First-principles data

According to r²SCAN+rVV10, Ga5GeAs3Te in P1 has a bulk modulus K of 66 GPa.
At the r²SCAN+rVV10 level, NiAs-type magnesium telluride in P6_3/mmc shows a bulk modulus K of 52 GPa.
According to r2SCAN, Ca2BeN2 in I4/mmm has a bulk modulus K of 93 GPa.
At the r2SCAN level, half-Heusler ZrIrAs in F-43m shows a bulk modulus K of 170 GPa.
According to r2SCAN, Ta4CoC2 in Cmcm has a bulk modulus K of 268 GPa.
According to r2SCAN, orthorhombic MnNiGe in Pnma has a bulk modulus K of 119 GPa.
At the r²SCAN+rVV10 level, lithium orthotitanate (Li4TiO4) in Cmcm shows a bulk modulus K of 89 GPa.
According to r2SCAN, Zr6CN5 in C2/m has a bulk modulus K of 255 GPa.
At the r2SCAN level, Ta3GeC2 in P6_3/mmc shows a bulk modulus K of 251 GPa.
At the r2SCAN level, BaDyCuTe3 in Cmcm shows a bulk modulus K of 39 GPa.
According to r2SCAN, PrTc4Si2 in Cmmm has a bulk modulus K of 166 GPa.
According to r2SCAN, Ag8Zn2Ga in C2/m has a bulk modulus K of 102 GPa.
At the r²SCAN+rVV10 level, NiAs-type beryllium selenide shows a bulk modulus K of 94 GPa. Experimentally, BeSe (F-43m) has a bulk modulus of 92.2 GPa.
According to r2SCAN, Bi2Fe4O9 in Pbam has a bulk modulus K of 89 GPa. Measurements on it find a bulk modulus of 74 GPa (X-ray diffraction in a diamond anvil cell).
At the r2SCAN level, Sc4MgAg3 in Pmmm shows a bulk modulus K of 77 GPa.
According to r2SCAN, La3BiS6 in P2_1/m has a bulk modulus K of 73 GPa.
At the r2SCAN level, Ag2GeS3 in Cc shows a bulk modulus K of 37 GPa.
At the r²SCAN+rVV10 level, As2SeS2 in P21/c shows a bulk modulus K of 20 GPa.
At the r2SCAN level, Hf5Ge3N in P63/mcm shows a bulk modulus K of 165 GPa.
At the r²SCAN+rVV10 level, Ra5MoN5 in C2/m shows a bulk modulus K of 32 GPa.
At the r²SCAN+rVV10 level, Ni2BiTe in P-6m2 shows a bulk modulus K of 111 GPa.
At the r²SCAN+U level, spinel cadmium iron oxide shows a bulk modulus K of 170 GPa.
At the r2SCAN level, Ti2AsTe2 in R-3m shows a bulk modulus K of 32 GPa.
At the r²SCAN+rVV10 level, cinnabar (HgS) in P3221 shows a bulk modulus K of 25 GPa. Experimentally, it has a bulk modulus of 19.4 GPa (cinnabar, diamond-anvil powder XRD).
At the r2SCAN level, Mg3Ir2In2 in R-3m shows a bulk modulus K of 102 GPa.
According to r2SCAN, Li3Sc5O8 in R-3m has a bulk modulus K of 142 GPa.
According to r²SCAN+rVV10, ZnSbAs in R3m has a bulk modulus K of 64 GPa.
At the r2SCAN level, ordered Hf0.75Zr0.25O2 in P1 shows a bulk modulus K of 202 GPa.
According to r2SCAN, rock-salt ThC in Fm-3m has a bulk modulus K of 139 GPa. Experimentally, it has a bulk modulus of 147 GPa (for a composition of about ThC₀.₉₅, at 300 K, by x-ray diffraction under pressure, on a powder).
According to r2SCAN, Ca4MnO5 in C2/m has a bulk modulus K of 123 GPa.
According to r2SCAN, Lu2Ru in I4/mcm has a bulk modulus K of 90 GPa.
At the r2SCAN level, AgHg2AlTe4 in I-42m shows a bulk modulus K of 43 GPa.